With G0W0 from HSE06, we obtain for beta-tantalum oxynitride (space group P21/c) (start: HSE06) a minimum direct energy gap Eg from HSE06-based G₀W₀ of 3.56 eV and a G0W0 offset of the lowest direct gap above the band gap (HSE06 starting point) of 0.21 eV. When it is measured, the smallest direct gap is 2.67 eV (powder, optical).
With DFT (r2SCAN), we obtain for monoclinic Ba3Nb2O8 (space group C2/c) (non-spin-polarized) a theoretical energy band gap of 5.24 eV.
With DFT (r2SCAN), we obtain for orthorhombic Cr3Al2B2 (space group Cmmm) a theoretical energy band gap of 0.00 eV.
Calculations on tetragonal LiGd4Pd2Sb (space group I4/mcm) with DFT (r2SCAN) yield a B0 of 60 GPa.
Calculations on holmium titanate pyrochlore with PBE0 yield an atomic volume of 11.5 Å3/atom.
Calculations on triclinic Ge15TcTe8Se8 (space group P1) with DFT (r2SCAN) yield a formation energy from the elements of -0.04 eV atom⁻¹.
Calculations on monoclinic KTlO (space group C2/m) with DD-r2SCANH with spin-orbit coupling yield a DD-r2SCANH minimum direct gap minus fundamental gap of 0.66 eV.
With HSE06+D3, we obtain for orthorhombic Sr3Bi2Se6 (space group Cmcm) a theoretical energy band gap of 2.16 eV.